AlRh5Sc2B2 [P4/mbm] by the RPA on formation and cohesion (on r²SCAN's orbitals) -> energy of formation from the elements within the RPA -0.95 eV/atom, RPA atomization energy per atom 6.01 eV/atom
RuNa2SbO6 [R-3] by DFT-r2SCAN -> site magnetic moment (max.) 1.40 Bohr magnetons, μ_0M_s 0.00 T, energy of the lowest non-ferromagnetic order relative to the ferromagnetic state -230 meV per magnetic atom
Fe2O5P [I4_1md] by DFT-HSE06 -> mean AM spin splitting at the HSE06 level 0.305 eV
MnTi2O6 [I41md] by r²SCAN+U (remark: not an altermagnet) -> current spin polarization along the optimal direction 0.00 %, largest altermagnetic band splitting 0.00 eV, avg. altermagnetic splitting ΔE_avg 0.000 eV
BiLi5O [P2_12_12_1] by DFT-r2SCAN -> volume 15.3 Å³/atom
VCrMnO6 [Pc] by r²SCAN+U -> mass density 4.82 g/cm3, energy relative to competing phases 39 meV atom⁻¹
Hf3ScN5 [Cmcm], spin-unpolarized by DFT-r2SCAN -> ΔE_f -1.92 eV/atom
(11-1)-oriented TiO2 surface [C2] by DFT-r2SCAN (remark: perhaps lowered by a distortion) -> surface energy 1.05 J m-2; vs measured: TiO2 (rutile, P42/mnm): mean surface energy = 2.2 J/m² (surface enthalpy)
Co3Rh4Sb [P4/mmm] by DFT-r2SCAN -> volume 13.6 Å³/atom
Ti5C2S [P6_3mc] by DFT-r2SCAN -> net magnetization 0.00 μB/atom
In2HgGeAs4 [I-4] by DFT-r2SCAN -> K_0 59 GPa
AlZr2Sb2 [P1] by r²SCAN+rVV10 -> net magnetization 0.00 μB/atom
Cs5GeO3(NH)(NH2) [Pc] by DFT-r2SCAN -> ΔE_f -1.01 eV/atom
BrF5 [P-1] by DFT-HSE06 -> theoretical band gap 5.52 eV
CoLi2O2 [P-3m1] by r²SCAN+U -> ΔE_f -1.72 eV/atom
InF3 [R-3c], spin-unpolarized by r²SCAN+U -> volume 14.8 Å³/atom; vs measured: InF3 (R-3c): volume = 15.19 Å³/atom (diffraction)
MgPd3 [P63/mmc] by DFT-r2SCAN -> excess of occupied over unoccupied states in the immediate vicinity of E_F 35 %, smaller of the densities of states just below and just above the Fermi level 0.59 per eV per atom
FeV2Ti5C8 [I4/mmm] by DFT-r2SCAN -> ΔE_f -0.62 eV/atom
CrFe2BiO6 [R3] by r²SCAN+U -> K_0 172 GPa
BaSr2O3 [P-3m1] by DFT-r2SCAN -> mass density 5.40 g/cm3, energy relative to competing phases 20 meV atom⁻¹, atomization energy per atom 5.24 eV/atom
Cr2SiSe5 [P-1] by r²SCAN+rVV10 (remark: the magnetic order is undecided) -> net magnetization 0.75 μB/atom
Cr4NaN4 [I4/m] by DFT-r2SCAN -> site magnetic moment (max.) 1.59 Bohr magnetons, μ_0M_s 0.00 T, magnitude of the spin polarisation of the Fermi-level density of states 0.00 %, energy of the lowest non-ferromagnetic order relative to the ferromagnetic state -149 meV per magnetic atom
FeCuBr4 [P-42c] by r²SCAN+U+rVV10 -> site magnetic moment (max.) 3.83 Bohr magnetons, μ_0M_s 0.00 T, energy of the lowest non-ferromagnetic order relative to the ferromagnetic state -8.2 meV per magnetic atom
Ag4Ca3Si3 [P2_1/c] by DFT-r2SCAN -> mass density 4.89 g/cm3, energy relative to competing phases 33 meV atom⁻¹, atomization energy per atom 3.54 eV/atom, D(E_F) 0.32 per eV per atom
In2SiTe5 [P-1] by a learned potential, on a structure that the potential relaxed and DFT didn't -> volume of the MLFF-optimized structure without DFT optimization 32.39 Å³/atom, ΔE_f with both energy and relaxation from an ML potential instead of DFT -0.262 eV/atom, MLP-predicted formation energy with respect to competing phases for a structure relaxed by the MLP only, without DFT 46 meV atom⁻¹
RuW2Si3 [P3] by DFT-r2SCAN -> volume 13.9 Å³/atom
GaFe7Mn2Ba2O16 [Pc] by r²SCAN+U -> site magnetic moment (max.) 4.10 Bohr magnetons, μ_0M_s 0.00 T, energy of the lowest non-ferromagnetic order relative to the ferromagnetic state -308 meV per magnetic atom
Ga2RhV [Fm-3m] by DFT-r2SCAN -> mass density 8.68 g/cm3, energy relative to competing phases 21 meV atom⁻¹, atomization energy per atom 4.45 eV/atom, D(E_F) 0.36 per eV per atom
Si3O4N2H2 [I-42d] by r²SCAN+rVV10 -> net magnetization 0.00 μB/atom
Ni3NbSe5 [P-3] by r²SCAN+rVV10 -> site magnetic moment (max.) 1.14 Bohr magnetons, μ_0M_s 0.02 T, magnitude of the spin polarisation of the Fermi-level density of states 25 %
Ti3ScMg2S8 [R-3m], double counting: fixed, bands: r2scan, kelvin: 600 by r²SCAN+DMFT at 600 K with a fixed double counting, paramagnetic -> band gap of the paramagnetic state from DMFT 0.0 eV, maximum persistent local magnetic moment along one axis in the paramagnetic state (DMFT) 0.68 Bohr magnetons, largest DMFT instantaneous local moment m_inst along the spin quantisation axis 1.51 Bohr magnetons
In2Zr [I4_1/amd] by DFT-r2SCAN -> modulus of rigidity 51 GPa, E-modulus 128 GPa